Computed values

| Crystal | Space group | System | Theory | Remark | Result | experiment |
|---|---|---|---|---|---|---|
| LaCoP | I4_1md, No. 109 | +1.6% equibiaxial strain in (001) | DFT-r2SCAN | without LO-TO splitting | highest optical phonon frequency at Γ 310 cm^-1 | - |
| Ca2BiBr | R-3m, No. 166 | - | SOGGA11 | - | calculated bandgap energy 1.44 eV | - |
| CaSn2Se3 | P-3m1, No. 164 | - | DFT (LDA) | without LO-TO splitting | highest optical phonon frequency at Γ 214 cm^-1 | - |
| dicobalt silicide | Fm-3m, No. 225 | cell parameters taken from Ir2Si | DFT-HSE06 | doubtful; without LO-TO splitting | highest optical phonon frequency at Γ 311 cm^-1 | - |
| AlB4N5 | I-4m2, No. 119 | - | DFT (LDA) | - | calculated bandgap energy 3.24 eV | - |
| GaAl5SbAs5 | P3m1, No. 156 | -1.5% equibiaxial strain in (0001) | DFT-r2SCAN | - | lowest zone-center optical phonon frequency (negative if imaginary) 40.30 cm^-1 | - |
| RhF3 | R-3c | - | AM05 | - | volume 11.6 A^3/atom | volume 11.64 Å³/atom (diffraction) |
| IrPtAl2 | Pmmm, No. 47 | - | DFT-PBEsol | - | bulk modulus B 224 GPa | - |
| yttrium orthoaluminate | Pnma, No. 62 | -2.4% equibiaxial strain in (001) | DFT-PBEsol | - | strain energy 13.71 meV/atom; avg. in-plane stress (+ = tension) -9.324 GPa | - |
| LaLu3O6 | R3, No. 146 | cell parameters taken from LaY3O6 | DFT-PBEsol | - | lowest zone-center optical phonon frequency (negative if imaginary) 96.99 cm^-1; orientationally averaged electronic relative permittivity ε_r,∞ 4.440; polarization-averaged long-wavelength refractive index 2.107; extraordinary minus ordinary refractive index -0.061 | - |
| TiOsCoGa | F-43m, No. 216 | - | SevenNet-0 (machine-learned potential) | - | isotropic aggregate V_P 4.853 km/s; transverse acoustic velocity v_T in polycrystalline form 1.966 km/s; Debye temperature (elastic) 276.9 K | - |
| CsCl-type CoSi | Pm-3m | -1.5% biaxial strain in the (001) plane | PET-OMat-S (machine-learned potential) | - | strain energy 0.121 meV/atom; avg. in-plane stress (+ = tension) 0.042 GPa | - |
| CuGa2AsSeS | C222_1, No. 20 | - | LDA+U | - | hole eff. mass (directional harmonic avg.) 0.147 m₀; formation energy referenced to the I-4m2 phases of CuGa2AsSe2 and CuGa2AsS2 -0.662 meV/atom | - |
| RuCuAl2 | P63mc | - | DFT-PBEsol | - | volume 14.2 A^3/atom | - |
| MgCd3Hg2Se6 | P3m1, No. 156 | - | r2SCAN+D3(BJ)-ATM+SOC | - | ΔE_f -0.70 eV per atom | - |
| Cd2PtAg | Pmmm, No. 47 | - | DFT-PBEsol | - | volume 17.3 A^3/atom | - |
| TaMoCo2 | Cmmm, No. 65 | - | vdW-DF2 | without LO-TO splitting | highest optical phonon frequency at Γ 234 cm^-1 | - |
| PbMn2O6 | P-31m, No. 162 | - | DFT-r2SCAN | not the ground state | magnetic moment per atom 0.67 μ_B/atom | - |
| Cd3SSeTe | Imm2 | - | DFT-r2SCAN | - | electron effective mass m* 0.10 m₀ | - |
| In3GaNAs3 | P3m1 | - | MS-B86bl | - | ΔE_f 0.00 eV per atom | - |
| Ga2TeS | P6_3mc, No. 186 | at a pressure of 1 GPa | rVV10 | - | lowest zone-center optical phonon frequency (negative if imaginary) 20.32 cm^-1 | - |
| Fe6AlGaSi4 | I4/mmm, No. 139 | under uniaxial strain of -1.5% in the [001] direction | DFT-PBEsol | without LO-TO splitting | highest optical phonon frequency at Γ 449 cm^-1 | - |
| BaScSe2 | R-3m, No. 166 | - | DFT-PBEsol | - | lowest zone-center optical phonon frequency (negative if imaginary) 105.7 cm^-1; phonon-limited basal-plane resistivity at 300 K 23.56 μΩ cm; c-axis electron-phonon resistivity at 300 K 26.20 μΩ cm; EPC constant λ 0.287; electronic MFP λ_e (T = 300 K) 7.700 nm | - |
| YTa2Rh3 | P4/mmm, No. 123 | - | BEEF-vdW | - | volume 17.9 A^3/atom | - |